Calculated properties

Calculations on ordered Hf0.5Ti0.5PdNiAl [Pmn21] with r2SCAN yield a unit cell dimension a of 4.340 Å, a lattice constant b of 8.714 Å, a c lattice constant of 6.114 Å, a crystallographic density Dx of 8.770 g/cc, a ⟨dNN⟩ of 2.597 Å and a smallest first-neighbour distance of aluminum of 2.578 Å.
With PBEsol+U, we obtain for Gd2B3C2 [Cmmm] (+1.5% uniaxial strain along [001]) a magnetization M of 2.1 μB/atom.
With PBEsol, we obtain for YZn2In [Cmcm] a volume of 20 Å3/atom.
With r2SCAN, we obtain for FeCo5Ga2 [I4/mmm] a magnetization M of 1.3 μB/atom.
With PBEsol, we obtain for Ga7N2P2As3 [R3m] (applied [0001]–[1-100] shear of +1.2%) a total energy per atom referenced to zero strain of 0.354 meV/atom and a σ_shear of 0.512 GPa.
Calculations on V2MoO8 [C2/m] (at 6 GPa) with SOGGA yield a near-Fermi-level density of states (DOS, window half-width ≈ 0.4 eV) of 0.155 states/eV per atom.
With PBEsol, we obtain for Zr4V5 [I4/mmm] (ferromagnetic configuration) (remark: doubtful) a magnetization M of 0.0 μB/atom.
Calculations on PtCo2PdNi4 [Pmmm] (under uniaxial strain of +0.5% in the [100] direction) with PBEsol yield a computed energy band gap of 0.0 eV.
Calculations on ordered BaZr0.5Ti0.5O3 [P4/mmm] with DD-r²SCANH yield a computed energy band gap of 3.7 eV. Experiment gives BaZr0.5Ti0.5O3 (alloy, Pm-3m) a band gap of 3.3 eV (diffuse reflectance).
With PBEsol, we obtain for NbWB2 [Amm2] (remark: doubtful: it relaxed to a cell whose proportions differ from the given one's by over 8%) a volume of 11 Å3/atom.
With LDA, we obtain for VRuFeIn [F-43m] a near-Fermi-level density of states (DOS, window half-width ≈ 0.2 eV) of 0.299 states/eV per atom and a mean Fermi speed of 2.398 10⁵ m/s.
Calculations on Ba2Sr2Se3Te [I4/mmm] (at 2 GPa) with TM yield a harmonic mean of the directional hole effective masses of 0.426 mₑ.
Calculations on C6F4I2 [P21/c] (+2% biaxial strain in the (001) plane) with rVV10 yield a harmonic mean of the directional hole effective masses of 1.613 mₑ.
Calculations on D03 trimanganese silicide (under uniaxial strain of -0.5% in the [111] direction) with PBEsol (remark: doubtful) yield an orbital moment of the most magnetic element of 0.011 μB, a total energy per atom referenced to zero strain of 0.366 meV/atom and a uniaxial stress (tension positive) of -1.841 GPa.
Calculations on Mg2VTaN4 [P2/m] with PBEsol yield an average nearest-neighbor distance at the 6-coordinate V site of 2.091 Å.
Calculations on NiCdF6 [R-3] with rMS-RPBEl yield a conduction-band effective mass of 3.68 mₑ.